First-principles data

Formula & Space group & System & Theory & Remark & Computed direct band gap [eV] & observed \\
\hline
trigonal Te & P3₁21 & +2.4% biaxial strain in (0001), no Poisson relaxation & PBE+D3(BJ) & doubtful: the gap is so narrow that the bands may be crossed or inverted & 0.085 & unstrained Te (trigonal, P3121): band gap = 0.32 eV (quoted from earlier literature) \\
MoWS₄ & P-6m2 & biaxially strained by +1.5% in the (0001) plane & DFT-PBE & - & 1.365 & unstrained Mo0.5W0.5S2 (alloy, P63/mmc): smallest direct gap = 1.86 eV (300 K, A exciton transition energy, exciton binding not added) \\
K2TaNbO6 & P4mm & -0.75% uniaxial strain along [100] & DFT-PBE & - & 2.410 & - \\
K3Mo2O7Cl & P63/mmc & - & HSE03 & - & 4.366 & - \\
zinc-blende InP & F-43m & - & PBEsol+D3(BJ) & - & 0.752 & band gap = 1.3 eV (300 K) \\
ZrSi2O6 & C222 & - & PBE0@PBE & - & 7.769 & - \\
TiZrMg₄O₈ & C2/m & +4.5% [001] uniaxial strain, lateral dimensions fixed & DFT-PBEsol & - & 2.953 & - \\
AlInMgO₄ & R3m & +2% axial strain in the [1-100] direction & HSE06+D4 & - & 4.208 & - \\
tetragonal TiBaO₃ & - & -4.5% [001] uniaxial strain, lateral dimensions fixed & DFT-PBEsol & - & 2.135 & unstrained TiBaO3 (tetragonal, P4mm): smallest direct gap = 3.13 eV (single crystal, 298 K, from k^2 extrapolation, optical absorption edge) \\
AlGaPSb & Pmm2 & biaxially strained by +1% in the (010) plane & DFT-r2SCAN & - & 0.625 & - \\
ZrZnCu₂S₄ & I-42m & - & optB88-vdW & - & 1.047 & - \\
LiSbS2 & R-3m & +1% uniaxial strain along [11-20] & PBE0@PBE & - & 2.002 & - \\
NaYF4 & R-3m & +0.5% uniaxial strain along [0001] & DFT-HSE06 & - & 8.832 & - \\
ZnMgO₂ & R3m & - & PBE+D4 & - & 1.507 & ZnMgO2 (alloy, P63mc): band gap = 4.5 eV (film) \\
CdZnSe2 & P3m1 & - & PBEsol+D3 & - & 0.810 & CdZnSe2 (alloy, F-43m): band gap = 2.1 eV (experimental value quoted from Adachi's 2009 compilation) \\
Zn₂CaP₂ & P-3m1 & - & DFT-PBEsol & - & 1.017 & - \\